First-principles data

Ag2GaBO4 (space group I-4)
functional: r2SCAN
ρ_calc: 6.65 g/cm3
decomposition energy ΔEd (compound minus competing phases): 77 meV/atom
cohesive energy: 4.74 eV per atom

ZrPdSb (space group No. 62)
functional: r2SCAN
shear modulus: 35 GPa
tensile modulus: 97 GPa

Co2V2O7 (space group No. 14)
functional: r2SCAN+U
computed band-gap energy: 2.57 eV

gamma-InSe (space group R3m), (0001) surface
functional: the study of adsorption in HSE06 (starting from r2SCAN+rVV10's structures)
C adsorption energy (HSE06): 7.17 eV

KC4O3N2H4Br (space group No. 14)
functional: HSE06
computed band-gap energy: 4.46 eV

CeNiGa2 (space group Cmmm)
functional: r2SCAN
ρ_calc: 7.41 g/cm3
decomposition energy ΔEd (compound minus competing phases): -15 meV/atom
cohesive energy: 4.22 eV per atom
N(EF): 0.79 per eV per atom

Ni2N (space group No. 123), interstitial boron
functional: r2SCAN
binding energy (BE) of one additional B atom: -0.95 eV
effective volume of one added boron atom: 5.9 Å3
ΔM_tot of the cell on adding one B atom: 0.00 μB

RbK2SmV2O8 (space group P-3m1)
functional: r2SCAN
volume: 17.1 Å³/atom

Be8Sn7GeAs16 (space group No. 82)
functional: HSE06
magnetic moment: 0.00 μ_B/atom

NbPt2Zn (space group P4/mmm), neutral Zn vacancy
functional: r2SCAN
ΔM_tot per vacancy: 0.00 μB

Ag2HgGeTe4 (space group No. 82), (110) surface
functional: RPBE
remark: relaxed again to a volume 14% larger than its try's
RPBE ΔE_ads(*H): 0.60 eV

Sc3Si (space group No. 221)
functional: r2SCAN
largest site-resolved magnetic moment: 0.60 μB
μ0M: 0.36 T
absolute DOS spin polarization at EF: 43 %
energy of the lowest non-ferromagnetic order relative to the ferromagnetic state: 34 meV per magnetic atom

Ti12SnSb3 (space group No. 47), (100) surface
functional: r2SCAN
surface formation energy: 1.67 J m-2

Sr2InGe (space group No. 11)
functional: r2SCAN
magnetic moment: 0.00 μ_B/atom

TcPdAl2 (space group No. 123)
functional: r2SCAN
shear modulus: 87 GPa
tensile modulus: 227 GPa

Nb2Ge (space group No. 62)
functional: r2SCAN
ρ_calc: 8.35 g/cm3
decomposition energy ΔEd (compound minus competing phases): -16 meV/atom
cohesive energy: 6.08 eV per atom
N(EF): 0.37 per eV per atom

Zr3SnO8 (space group No. 215), neutral oxygen vacancy
functional: r2SCAN
ΔM_tot per vacancy: 0.00 μB

CaYIr4 (space group F-43m), (100) surface
functional: r2SCAN+rVV10
surface formation energy: 2.26 J m-2

zircon-type YAsO4, metal: Al
functional: HSE06
reduction potential vs. Al: 1.55 V
gravimetric aluminum storage capacity in the initial reduction step: 588 mAh/g

Fe2Ni5Ga (space group P4/mmm)
functional: r2SCAN
ΔHf: -0.17 eV per atom

TbBi2O4Br (space group P4/mmm)
functional: r2SCAN
volume: 17.5 Å³/atom
experimental value: volume 17.27 Å³/atom (diffraction)

pyrochlore Lu2Hf2O7
functional: r2SCAN
r2SCAN electronic dielectric constant: 4.28

Mn4FeGa (space group No. 12)
functional: PBEsol
magnetic moment: 0.00 μ_B/atom

Rb2TcI4Br2 (space group No. 139), (101) surface
functional: the study of adsorption in HSE06 (starting from r2SCAN+rVV10's structures)
CO adsorption energy (HSE06): -0.09 eV

Ba2MgSi2O7 (space group No. 113), (001) surface
functional: band alignment in G0W0 (on r2SCAN's bands)
remark: about 3.3 eV less on a face of like energy
G0W0 conduction band offset relative to CdTe for the most stable surface: 6.92 eV

AuAs2 (space group No. 15), (100) surface, slab: large
functional: RPBE
remark: relaxed again to a volume 8% larger than its try's
adsorption energy of OH calculated with the RPBE functional: 0.28 eV
adsorption energy of CH3 calculated with the RPBE functional: 0.47 eV
DFT-RPBE adsorption energy of OH relative to that of CH3: -0.19 eV

SmCuZnAs2 (space group No. 156)
functional: r2SCAN
ρ_calc: 7.12 g/cm3
decomposition energy ΔEd (compound minus competing phases): -2 meV/atom

perovskite HoScO3
functional: r2SCAN+rVV10
volume: 12.0 Å³/atom
experimental value: volume 12.26 Å³/atom (diffraction)

BiTa3O9 (space group P21/m)
functional: HSE06
computed Eg^dir: 4.31 eV
bandgap calculated with spin–orbit coupling (SOC): 4.03 eV

Sr2GaO3Br (space group No. 129)
functional: HSE06
computed Eg^dir: 4.42 eV

Pt3Sn2Sb4 (space group Pm), interstitial Cl
functional: r2SCAN
remark: with the framework broken
binding energy (BE) of one additional Cl atom: -1.18 eV

AuHgZn2As2Br2 (space group No. 51)
functional: r2SCAN
magnetic moment: 0.00 μ_B/atom